First-principles data

compound  space group  experiment  theory  calculated band gap [eV]
Ti2AlC MAX phase  No. 194  band gap = 0 eV (MAX phase, a metal, no gap)  DFT-r2SCAN  0.00
OsGa3  No. 136  -  DFT-HSE06  1.15
K2ZnTe2  No. 72  band gap = 3.0 eV (powder, optical)  DFT-r2SCAN  2.39
pyrochlore Lu2Ti2O7  Fd-3m  -  DFT-HSE06  4.43
CaSb2Te4  No. 166  -  HSE06 with spin-orbit coupling  0.51
Pb7CrSn8Te16  P1  -  HSEsol  0.00
Al2GeTe  No. 166  -  DFT-HSE06  0.61
LuBiTe3  No. 160  -  DFT-HSE06  1.42